compound	symmetry	case	functional	remark	result	measured
NaNiO2	P21/c	-	r2SCAN+rVV10	-	mean atomic volume 10 Å³/atom	NaNiO2 (C2/m): volume = 9.98 Å³/atom (diffraction)
triclinic NiCO5	P1	two-dimensional structure, 1L nanosheet	LDA+U	doubtful: the run may have ended in a false, metastable or unconverged electronic or spin state	direction-averaged hole mass m_h (harmonic mean) 2.130 mₑ; max. atomic spin moment m_s 1.504 μ_B	-
hexagonal Mn3Sn (0001) surface	P63/mmc	film 4.2 angstroms in thickness	r2SCAN	-	N(E) within ~0.2 eV of E_F 0.843 states/eV per atom; spin polarisation in the vicinity of the Fermi level -52.68 %; max. atomic spin moment m_s 3.457 μ_B	-
Au3Cu	Pm-3m	Na substituting for Cu, 1 in 8	PBEsol	-	N(E) within ~0.4 eV of E_F 0.294 states/eV per atom	-